compound  symmetry  system  method  result  measured
Nb₄Ba₂CsN₈  I4/mmm  -  a learned potential, harmonic, on a structure that the potential relaxed and DFT didn't  minimum optical mode frequency at Γ from a machine-learning force field (MLFF, imaginary modes negative) 39 cm^-1; maximum phonon frequency at Γ from a machine-learned interatomic potential (no NAC) 1017 cm^-1; lowest vibrational wavenumber among modes that double the unit cell (machine-learned force field, negative when imaginary) 16 cm^-1; imaginary soft-mode frequency from an ML potential (most negative value, 0 if none) 0 cm^-1; upper limit of the phonon spectrum predicted by an ML potential 1017 cm^-1; average phonon frequency from a machine-learning interatomic potential 326 cm^-1  -
YCaTe₂  P4/mmm  -  DFT (r2SCAN)  electron-phonon resistivity at 300 K 32.8 μΩ·cm  -
CuCsO  Cmcm  -  r2SCAN+rVV10  volume 24.8 Å³ per atom  volume 25.60 Å³/atom (diffraction)
zinc fluoride (ZnF₂)  Fd3̄m  -  DFT (r2SCAN)  formation enthalpy -2.38 eV per atom  ZnF2 (P42/mnm): formation enthalpy -764.4 kJ/mol, or -2.641 eV/atom (298 K, fluorine bomb calorimetry)
CaBaNI  R3m  -  hybrid DFT (HSE06)  calculated band gap 2.64 eV  -
Mn₄KSbSe₃  I4mm  -  r2SCAN+rVV10  magnetization M 0.00 μB/atom  -
Y₅As₂O₁₀N₃  C2/m  -  r2SCAN+rVV10  volume 13.2 Å³ per atom  -
ZrPbF₈  P4̄  temperature: 300  PET-MAD, anharmonic (SCPH), static frequency at 300 K, on a structure that the potential relaxed and DFT didn't  static-limit frequency of the softest q = 0 optical phonon at 300 K from SCPH with a machine-learned force field 102 cm^-1  -